First-principles data

compound; space group; case; experiment; functional; remark; result
Al3B5N8; Cm; +2% uniaxial strain along [100]; -; PBEsol+D3(BJ); -; mean electron effective mass 0.40 m_e
Ba2LaNbO6; C2/m, no. 12; -3% biaxial strain in the (100) plane, other dimensions held; -; HSE06@PBE; -; computed band gap 5.1 eV
VPtSSe3; P3m1, no. 156; -; -; DFT (PBEsol); -; net magnetic moment 0.2 μB/atom
SnGeSSe; Pm, no. 6; -; -; DFT-LDA; -; computed smallest direct gap 0.905 eV
GaAlAs2; P-4m2; -4.5% biaxial strain in the (001) plane, other dimensions held; -; DFT (PBEsol); doubtful; static dielectric constant 12
spinel CuGa2O4; -; -; -; DFT (PBEsol); -; "density of states within about 0.4 eV of the Fermi level 0.454 states/eV per atom; spin polarisation near the Fermi level -77.06 %; largest spin moment on one atom 0.614 μB"
GeGa4Te7; P-3m1, no. 164; -1% uniaxial strain along [1-100]; -; rev-vdW-DF2; -; computed band gap 0.0 eV
Sn3SiGe4; Cm; +0.5% biaxial strain in the (001) plane; -; WC; -; volume 27 Å³/atom
BaMg3Al2Nb2O12; I4mm, no. 107; -; -; HSE06@PBE; -; computed smallest direct gap 3.028 eV
KMn2F5; Imma; -; -; r2SCAN meta-GGA; -; largest spin moment on one atom 4.600 μB
Ni2GeO4; Fd-3m, no. 227; +1.6% biaxial strain in the (001) plane, other dimensions held; -; PET-OMat-S (machine-learned potential); -; "energy relative to the unstrained cell 6.221 meV/atom; mean in-plane stress, positive in tension 5.954 GPa"
TaNb2C3; R32; +1.5% uniaxial strain along [0001]; -; PET-MAD-S 1.6 (machine-learned potential); -; volume 12 Å³/atom
LiCuO; C2/c; at 2.5 GPa; LiCuO (I4/mmm) at ambient pressure: volume = 11.50 Å³/atom (diffraction); DFT (PBEsol); -; volume 11 Å³/atom
ScZnAlO4; R3m; -3.6% biaxial strain in the (0001) plane; -; DFT (PBEsol); -; volume 10 Å³/atom
Mo4Mn2C; Fd-3m, no. 227; -; -; DFT (PBE); -; largest spin moment on one atom 1.410 μB
Cd5ZnS3Se3; P3m1, no. 156; +0.5% biaxial strain in the (0001) plane; -; PBE+D4; -; volume 26 Å³/atom